Simulation summary

| Crystal | Space group | Case | experiment | Method | Remark | Result |
|---|---|---|---|---|---|---|
| V2HoK3O8 | P-3m1 | - | volume 16.03 Å³/atom (293 K, diffraction) | PBE+U | - | volume 17.1 Å³ per atom |
| AgLi4F5 | R-3m | +3% biaxial strain in the (0001) plane | - | PET-MAD-S 1.6 (machine-learned potential) | - | volume 9.6 Å³ per atom |
| AgNaS | Pnma | - | - | HSE06+D3(BJ) | - | theoretical smallest direct gap 1.065 eV |
| TaSiC2 | P3m1 | P3m1 order with 12% unlike pairs | - | DFT (PBE) | doubtful: it includes the strain energy of another functional's geometry | energy relative to the P63mc order -136.0 meV/atom |
| Al3AgLi2O6 | C2/m | - | - | r2SCAN meta-GGA | - | theoretical band gap 2.99 eV |
| GeSe | - | two-dimensional (2D) nanosheet, +2.25% biaxial strain in its plane | - | r²SCAN+rVV10 | - | electron affinity 4.40 eV |
| W3NbS7Se | P3m1 | - | - | GFN1-xTB (tight binding) | - | density of states within about 0.4 eV of the Fermi level 0.247 states/eV per atom |
| BaAl2SnO6 | R32 | at 7.5 GPa | - | HSE06@PBE | - | theoretical band gap 1.70 eV |
| PtCoSi2 | Pm | - | - | AM05 | - | density of states within about 0.4 eV of the Fermi level 0.262 states/eV per atom |
| TaTiCSi | R3m | - | - | MACE-MPA-0 (machine-learned potential) | - | elastic constant C44 54.05 GPa; Poisson's ratio (Hill average) 0.337; longitudinal speed of sound in a polycrystal 5.462 km/s; transverse speed of sound in a polycrystal 2.707 km/s; elastic Debye temperature 379.6 K |
| NaKH2O2 | Pm | on the lattice of RbNaH2O2 | - | GW (G0W0@PBE) | - | theoretical band gap 5.39 eV |
| Hg6SSe5 | P3m1 | - | - | Stillinger-Weber (force field) | - | lowest optical phonon at the zone centre (negative if imaginary) 22.40 cm⁻¹ |
| Zr2Ge2PCl | P4mm | - | - | PET-MAD-S 1.6 (machine-learned potential) | without LO-TO splitting | highest zone-center phonon frequency 286 cm⁻¹ |
| wurtzite MgO | - | +0.8% uniaxial strain along [0001] | unstrained MgO (Fm-3m): volume 9.34 Å³/atom (296 K, diffraction) | r2SCAN meta-GGA | - | volume 11.8 Å³ per atom |
| AlGaO3 | Pm-3m | - | - | SevenNet-l3i5 (machine-learned potential) | - | volume 9.8 Å³ per atom |
| ZnAl2O4 spinel | Fd-3m | +3% biaxial strain in the (001) plane | - | DFT (PBEsol) | doubtful | hole mass (harmonic mean over directions) 0.929 m_e |
| CoCu2KF7 | C2/c | - | - | PBE+U | - | theoretical gap between filled and empty bands at the mesh's k-points, which can be wider than the band gap (0 if under 0.1 eV) 0.54 eV |
| ZrHf2NbN4 | Cmmm | - | - | DFT-LDA | - | density of states within about 0.2 eV of the Fermi level 0.369 states/eV per atom |
| MoVTiN3 | P3m1 | - | - | DFT (PBEsol) | - | density of states within about 0.2 eV of the Fermi level 0.530 states/eV per atom |
| SnNiCu2 | Amm2 | +2.4% uniaxial strain along [010], other dimensions held | - | DFT (PBEsol) | - | mean distance to the nearest neighbour 2.575 Å; shortest distance from Cu to its first shell of neighbours 2.516 Å; longest distance from Cu to its first shell of neighbours 3.033 Å |
| Cu2Ag5In3 | Pm | -3% biaxial strain in the (001) plane | - | MACE-MPA-0 (machine-learned potential) | - | energy relative to the unstrained cell 6.942 meV/atom; mean in-plane stress, positive in tension -1.752 GPa |
| Al2InN3 | Immm | - | - | DFT-LDA | - | volume 9.6 Å³ per atom |
| GeBiSbS4 | R3m | - | - | TPSS | - | density of states within about 0.2 eV of the Fermi level 0.408 states/eV per atom |
| hexagonal-diamond Ge | - | +0.5% uniaxial strain along [11-20] | unstrained Ge (Fd-3m): volume 22.64 Å³/atom (298 K, diffraction) | PET-MAD-S 1.6 (machine-learned potential) | - | volume 23.1 Å³ per atom |
| Sr3AsSb | Pm-3m | at 0.5 GPa | - | PBEsol+D3(BJ) | doubtful: the gap is so narrow that the bands may be inverted | hole mass (harmonic mean over directions) 0.070 m_e |
| FeRuBi2O6 | R3 | - | - | DFT (PBEsol) | - | volume 12.1 Å³ per atom |
| ZrAl2MgO6 | R32 | - | - | r²SCANh | - | theoretical band gap 5.15 eV |
| CdI2-type MgBr2 | P-3m1 | - | - | PBE+D4 | - | lowest optical phonon at the zone centre (negative if imaginary) 93.19 cm⁻¹; mean electronic relative permittivity 3.393; long-wavelength refractive index (mean over directions) 1.842; birefringence (extraordinary less ordinary index) -0.100 |
| MoTi2HfSi8 | Pm | - | - | PET-OMAD-S (machine-learned potential) | - | volume 14.3 Å³ per atom |
| ordered Ge0.875Si0.125 | C2/m | +1% biaxial strain in the (001) plane | - | DFT-LDA | - | energy relative to the unstrained cell 2.393 meV/atom; mean in-plane stress, positive in tension 1.755 GPa |
| Cd4GeS6 | Cc | - | - | DFT (PBEsol) | - | formation energy -0.56 eV per atom |
| CaFCl | P4/nmm | -0.75% biaxial strain in the (001) plane | - | PBEsol0 | - | theoretical smallest direct gap 7.792 eV |